hybrid DFT (HSE06) gives In$_3$As$_2$Sb in No. 164 (uniaxial [0001] strain of -2.4%) a theoretical energy band gap of 0.00 eV.
DFT (r2SCAN) predicts that NbFe$_3$Te$_4$ in No. 215 has a magnetization M of 1.12 μB per atom.
DFT (r2SCAN) gives V$_2$MoO$_8$ in No. 35 (uniaxial [100] strain of -0.75%) a hole effective mass (harmonic mean over directions) of 1.956 m_0, an energy relative to the unstrained structure of 0.549 meV/atom and a σ (uniaxial, tension positive) of -1.739 GPa.
DFT-LDA predicts that TaS$_2$ in No. 166 has an average DOS within approximately ±0.2 eV of the Fermi level of 0.475 states/eV per atom and a ⟨v$_F$⟩ of 5.460 10⁵ m/s.
DFT (r2SCAN) predicts that HfZrV$_6$Ge$_4$ in No. 38 (-1.2% biaxial strain parallel to (001)) has a mean atomic volume of 15.1 Å³/atom.
DFT (PBEsol) gives Pt$_4$Ag$_3$Sn in No. 139 (remark: doubtful: the k-mesh, or the interpolation on it, may be too coarse) an average DOS within approximately ±0.2 eV of the Fermi level of 0.344 states/eV per atom.
DFT (PBEsol) gives Sc$_4$ZrO in No. 15 an E$_{form}$ of -1.04 eV/atom.
r²SCAN+SOC gives VWB$_4$ in No. 47 (uniaxial [100] strain of -1%) an average DOS within approximately ±0.2 eV of the Fermi level of 0.424 states/eV per atom, an energy relative to the unstrained structure of 1.487 meV/atom and a σ (uniaxial, tension positive) of -5.809 GPa.
DFT (PBEsol) predicts that IrZn$_7$ in No. 225 has a crystal density of 9.889 g/cc, a mean nearest-neighbor separation of 2.682 Å, an a of 7.586 Å and an average distance from the Zn site to its 12 nearest neighbors of 2.682 Å.
DFT (PBEsol) predicts that SrCdS$_2$O$_8$ in No. 148 (at the lattice parameters of SrMgS$_2$O$_8$) (remark: doubtful) has a hole effective mass (harmonic mean over directions) of 2.808 m_0.
r²SCAN+rVV10 predicts that Ti3TaSe8 in P-3m1 has an average DOS within approximately ±0.4 eV of the Fermi level of 0.372 states/eV per atom.
DFT (r2SCAN) gives K$_3$Cd$_2$F$_7$ in No. 139 (at the lattice parameters of K$_3$Zn$_2$F$_7$) a median optical transition energy of 16.00 eV.
DFT (r2SCAN) gives CrMoB$_2$ in No. 38 an a of 2.999 Å, a unit-cell edge length b of 3.043 Å, a lattice constant c of 8.187 Å, a crystal density of 7.537 g/cc and a mean nearest-neighbor separation of 2.023 Å.
DFT (r2SCAN) predicts that Ba2Zn2In in C2/c has a mean atomic volume of 31.0 Å³/atom.
r²SCAN+D3(BJ) gives Hf$_3$Ti$_3$S$_2$Se$_{10}$ in No. 8 an average distance from the Ti site to its 6 nearest neighbors of 2.553 Å.
rVV10 predicts that TaMnCu$_6$ in No. 123 (remark: doubtful: the cell is unstable against strain in DFT) has an elastic tensor component C$_{11}$ of 134.0 GPa, an elastic tensor component C$_{12}$ of 153.1 GPa, an elastic tensor component C$_{13}$ of 111.0 GPa, an elastic tensor component C$_{33}$ of 210.0 GPa and an elastic tensor component C$_{44}$ of 77.94 GPa.
DFT (r2SCAN) gives BaIrRhO$_6$ in No. 162 an average DOS within approximately ±0.4 eV of the Fermi level of 0.567 states/eV per atom, a spin polarisation in the vicinity of the Fermi level of -2.71 % and a max. atomic spin moment m$_s$ of 0.091 μ_B.
DFT (PBEsol) predicts that RuPd$_4$PtSi$_3$ in No. 38 has a crystal density of 10.62 g/cc, a mean nearest-neighbor separation of 2.417 Å, an a of 3.620 Å, a unit-cell edge length b of 10.38 Å, a lattice constant c of 6.706 Å and an average distance from the Pt site to its 4 nearest neighbors of 2.430 Å.
DFT (r2SCAN) predicts that HfRuSi in No. 189 has an a of 6.623 Å, a lattice constant c of 3.664 Å, a crystal density of 11.01 g/cc and a mean nearest-neighbor separation of 2.558 Å. In the lab, HfRuSi (P-62m) shows a = 6.643, c = 3.646 Å.
BEEF-vdW predicts that NpPd$_2$Ge$_2$ in No. 139 has a mean atomic volume of 19.1 Å³/atom.
DFT (PBEsol) predicts that HfMgTi$_2$Bi$_2$ in No. 107 has a bulk modulus of 78 GPa.
DFT (r2SCAN) gives Pb$_3$SnS$_3$Te in No. 38 a mean atomic volume of 28.3 Å³/atom.
optB88-vdW gives C$_4$H$_{16}$Cl$_6$N$_2$Pt in No. 71 (P = 2 GPa) a theoretical min. direct gap of 2.171 eV.
DFT (r2SCAN) gives Ni$_2$CoCuIn$_2$ in No. 156 (at the lattice parameters of Ni$_2$AgCuIn$_2$) a magnetization M of 0.30 μB per atom.
PET-OMat-S (machine-learned potential) gives Ca$_2$Zn$_4$AlGa$_3$ in No. 21 a mean atomic volume of 19.5 Å³/atom.
DFT (r2SCAN) predicts that BaSiO3 in R-3m has an isotropic shear modulus μ (Hill approximation) of 95.35 GPa, a VRH-averaged elastic modulus E of 235.8 GPa, an elastic tensor component C$_{11}$ of 275.6 GPa, an elastic tensor component C$_{12}$ of 100.3 GPa and an elastic tensor component C$_{13}$ of 43.78 GPa.
hybrid DFT (HSE06) predicts that ordered InP$_{0.5}$As$_{0.5}$ in No. 156 has a theoretical min. direct gap of 0.611 eV.
hybrid DFT (HSE06) predicts that Pd$_2$CuSn in No. 123 (P = 2 GPa) has an average DOS within approximately ±0.2 eV of the Fermi level of 0.336 states/eV per atom and a ⟨v$_F$⟩ of 8.291 10⁵ m/s.
r²SCAN+D3(BJ) predicts that Mg$_2$Al$_2$Se$_5$ in No. 164 (+1.5% shear, axes [1-100] and [0001]) has a hole effective mass (harmonic mean over directions) of 0.801 m_0, an energy relative to the unstrained structure of 0.204 meV/atom and a shear stress τ of 0.191 GPa.
r²SCAN+rVV10+SOC gives Ti$_6$TaAl$_5$ in No. 65 an E$_{form}$ of -0.36 eV/atom.
r²SCAN+rVV10 predicts that WNbSeTe$_3$ in No. 156 (+2.25% shear, axes [1-100] and [11-20]) has a theoretical energy band gap of 0.00 eV.
BLYP+D3 gives C$_{10}$H$_{12}$O$_8$ in No. 2 (P = 1.5 GPa) (remark: doubtful) a hole effective mass (harmonic mean over directions) of 4.956 m_0.